Calculations on YFeRuSi2 (space group I-4m2, tetragonal) with r2SCAN meta-GGA yield a shear modulus G of 73.1 GPa, a tensile modulus of 188 GPa, a ν of 0.29, a mass density of 6.28 g/cc, a bulk modulus of 148 GPa and a universal anisotropy index A^U of 0.25.
With r2SCAN meta-GGA, we obtain for BaNi8As4 (space group I4/m, tetragonal) a shear modulus G of 54.0 GPa, a tensile modulus of 142 GPa, a ν of 0.32, a mass density of 7.83 g/cc, a bulk modulus of 128 GPa and a universal anisotropy index A^U of 0.25.
Calculations on Mg4Rh7Sb6 (space group Im-3m) with r2SCAN meta-GGA yield a shear modulus G of 66.7 GPa, a tensile modulus of 171 GPa, a ν of 0.28, a mass density of 8.36 g/cc, a bulk modulus of 130 GPa and a universal anisotropy index A^U of 0.02.
Calculations on PdAuZn2 (space group P4/mmm, tetragonal) with r2SCAN meta-GGA yield a shear modulus G of 27.5 GPa, a tensile modulus of 77.7 GPa, a ν of 0.41, a mass density of 12.2 g/cc, a bulk modulus of 148 GPa and a universal anisotropy index A^U of 10.
With r2SCAN meta-GGA, we obtain for Pd9AlSn2 (space group P4/mmm, tetragonal) a shear modulus G of 50.2 GPa, a tensile modulus of 137 GPa, a ν of 0.37, a mass density of 10.9 g/cc, a bulk modulus of 171 GPa and a universal anisotropy index A^U of 1.4.
Calculations on Ba3Te2Se (space group Immm, orthorhombic) with r2SCAN+rVV10 yield a shear modulus G of 20.0 GPa, a tensile modulus of 50.4 GPa, a ν of 0.26, a mass density of 5.07 g/cc, a bulk modulus of 34.6 GPa and a universal anisotropy index A^U of 1.4.
With r2SCAN meta-GGA, we obtain for NbNiRuPt (space group Pmmm, orthorhombic) a shear modulus G of 135 GPa, a tensile modulus of 346 GPa, a ν of 0.28, a mass density of 13.2 g/cc, a bulk modulus of 261 GPa and a universal anisotropy index A^U of 0.40.
Calculations on Ag5SbTe4 (space group C2/m, monoclinic) with r2SCAN+rVV10 yield a shear modulus G of 13.9 GPa, a tensile modulus of 38.3 GPa, a ν of 0.38, a mass density of 7.62 g/cc, a bulk modulus of 47.9 GPa and a universal anisotropy index A^U of 1.6.
With r2SCAN meta-GGA, we obtain for MnCuAuZn (space group F-43m) a shear modulus G of 22.0 GPa, a tensile modulus of 62.4 GPa, a ν of 0.42, a mass density of 10.9 g/cc, a bulk modulus of 126 GPa and a universal anisotropy index A^U of 67.
Calculations on C16H20Co3N14O12 (space group P-1) with r2SCAN+rVV10 yield a shear modulus G of 11.7 GPa, a tensile modulus of 30.1 GPa, a ν of 0.29, a mass density of 2.05 g/cc, a bulk modulus of 22.1 GPa and a universal anisotropy index A^U of 1.6.
With r2SCAN meta-GGA, we obtain for TiTa2AlC2 (space group P63/mmc) a shear modulus G of 153 GPa, a tensile modulus of 371 GPa, a ν of 0.21, a mass density of 9.88 g/cc, a bulk modulus of 216 GPa and a universal anisotropy index A^U of 0.05.
With r2SCAN meta-GGA, we obtain for La5CuGa4 (space group P4/mmm, tetragonal) a shear modulus G of 15.9 GPa, a tensile modulus of 43.5 GPa, a ν of 0.37, a mass density of 6.54 g/cc, a bulk modulus of 52.9 GPa and a universal anisotropy index A^U of 14.
Calculations on Y4IrPd3 (space group P4/mmm, tetragonal) with r2SCAN meta-GGA yield a shear modulus G of 35.1 GPa, a tensile modulus of 94.8 GPa, a ν of 0.35, a mass density of 8.56 g/cc, a bulk modulus of 105 GPa and a universal anisotropy index A^U of 0.07.
Calculations on CaNiF6 (space group R-3) with r2SCAN+U yield a shear modulus G of 18.9 GPa, a tensile modulus of 46.3 GPa, a ν of 0.22, a mass density of 3.46 g/cc, a bulk modulus of 26.3 GPa and a universal anisotropy index A^U of 7.0.
Calculations on β-SeO2 (space group Pmc21) with r2SCAN+rVV10 yield a shear modulus G of 17.7 GPa, a tensile modulus of 44.6 GPa, a ν of 0.26, a mass density of 4.41 g/cc, a bulk modulus of 26.4 GPa and a universal anisotropy index A^U of 2.8. In the lab, SeO2 (downeyite, P42/mbc) shows a density of 4.161 g/cm³ (X-ray).
Calculations on CuPtSe4 (space group P2/m) with r2SCAN meta-GGA yield a shear modulus G of 26.4 GPa, a tensile modulus of 63.8 GPa, a ν of 0.21, a mass density of 7.64 g/cc, a bulk modulus of 26.8 GPa and a universal anisotropy index A^U of 2.4.
With r2SCAN meta-GGA, we obtain for Ca3Cu4Si4 (space group Immm, orthorhombic) a shear modulus G of 44.4 GPa, a tensile modulus of 113 GPa, a ν of 0.27, a mass density of 4.06 g/cc, a bulk modulus of 80.8 GPa and a universal anisotropy index A^U of 0.15.
Calculations on WGe2 (space group I4/mmm, tetragonal) with r2SCAN meta-GGA yield a shear modulus G of 156 GPa, a tensile modulus of 368 GPa, a ν of 0.18, a mass density of 12.1 g/cc, a bulk modulus of 191 GPa and a universal anisotropy index A^U of 0.10. Experimentally, WGe2 (I4/mmm) has a density of 12.1 g/cm³ (MoSi2 type, X-ray density, Ge-rich limit of homogeneity range, X-ray powder diffraction).
Calculations on Sb2S3 (space group R-3m) with r2SCAN+rVV10 yield a shear modulus G of 22.4 GPa, a tensile modulus of 56.0 GPa, a ν of 0.25, a mass density of 4.63 g/cc, a bulk modulus of 32.1 GPa and a universal anisotropy index A^U of 1.7. When Sb2S3 (Pnma) is measured, the bulk modulus is 27.2 GPa (300 K, synchrotron powder XRD). When Sb2S3 (stibnite, Pnma) is measured, the density is 4.63 g/cm³ (calculated from X-ray cell).
Calculations on Fe4ZnGaC2 (space group P-6m2) with r2SCAN meta-GGA yield a shear modulus G of 104 GPa, a tensile modulus of 264 GPa, a ν of 0.26, a mass density of 7.56 g/cc, a bulk modulus of 187 GPa and a universal anisotropy index A^U of 0.05.
Calculations on KNbF6 (space group P42/mcm, tetragonal) with r2SCAN meta-GGA yield a shear modulus G of 3.7 GPa, a tensile modulus of 10.6 GPa, a ν of 0.42, a mass density of 3.05 g/cc, a bulk modulus of 21.8 GPa and a universal anisotropy index A^U of 5.2.
Calculations on LiTiP2O7 (space group P21) with r2SCAN+U yield a shear modulus G of 44.0 GPa, a tensile modulus of 109 GPa, a ν of 0.23, a mass density of 2.83 g/cc, a bulk modulus of 59.6 GPa and a universal anisotropy index A^U of 1.1.
Calculations on IrPTe (space group P213) with r2SCAN meta-GGA yield a shear modulus G of 114 GPa, a tensile modulus of 278 GPa, a ν of 0.22, a mass density of 10.5 g/cc, a bulk modulus of 168 GPa and a universal anisotropy index A^U of 0.23.
Calculations on RbTa(PO4)2 (space group C2/m, monoclinic) with r2SCAN meta-GGA yield a shear modulus G of 16.0 GPa, a tensile modulus of 41.3 GPa, a ν of 0.29, a mass density of 3.98 g/cc, a bulk modulus of 23.5 GPa and a universal anisotropy index A^U of 11.
With r2SCAN+U, we obtain for CaIrO3-type NaNiF3 a shear modulus G of 35.5 GPa, a tensile modulus of 92.3 GPa, a ν of 0.30, a mass density of 4.18 g/cc, a bulk modulus of 75.6 GPa and a universal anisotropy index A^U of 0.73.
With r2SCAN meta-GGA, we obtain for Co2Pd2Pt5 (space group P-1) a shear modulus G of 77.8 GPa, a tensile modulus of 208 GPa, a ν of 0.34, a mass density of 16.6 g/cc, a bulk modulus of 216 GPa and a universal anisotropy index A^U of 0.63.
Calculations on NaLa5S8 (space group I-4, tetragonal) with r2SCAN meta-GGA yield a shear modulus G of 34.7 GPa, a tensile modulus of 88.8 GPa, a ν of 0.28, a mass density of 4.82 g/cc, a bulk modulus of 67.2 GPa and a universal anisotropy index A^U of 0.21.
With r2SCAN+rVV10, we obtain for GeAsTe2 (space group Pmmm, orthorhombic) a shear modulus G of 26.4 GPa, a tensile modulus of 69.3 GPa, a ν of 0.31, a mass density of 6.53 g/cc, a bulk modulus of 61.1 GPa and a universal anisotropy index A^U of 3.7.
Calculations on LaAuSn2 (space group P21/m, monoclinic) with r2SCAN meta-GGA yield a shear modulus G of 30.9 GPa, a tensile modulus of 79.3 GPa, a ν of 0.28, a mass density of 8.93 g/cc, a bulk modulus of 57.5 GPa and a universal anisotropy index A^U of 1.4.
With r2SCAN meta-GGA, we obtain for Au5Zn (space group P4/mmm, tetragonal) a shear modulus G of 18.7 GPa, a tensile modulus of 53.9 GPa, a ν of 0.44, a mass density of 17.2 g/cc, a bulk modulus of 147 GPa and a universal anisotropy index A^U of 1.5.
With r2SCAN meta-GGA, we obtain for CrRh3As4 (space group Pm, monoclinic) a shear modulus G of 65.6 GPa, a tensile modulus of 170 GPa, a ν of 0.30, a mass density of 8.77 g/cc, a bulk modulus of 142 GPa and a universal anisotropy index A^U of 0.11.
With r2SCAN meta-GGA, we obtain for Ca10(AsO4)6S (space group P-3, trigonal) a shear modulus G of 39.5 GPa, a tensile modulus of 102 GPa, a ν of 0.30, a mass density of 3.69 g/cc, a bulk modulus of 82.9 GPa and a universal anisotropy index A^U of 0.04.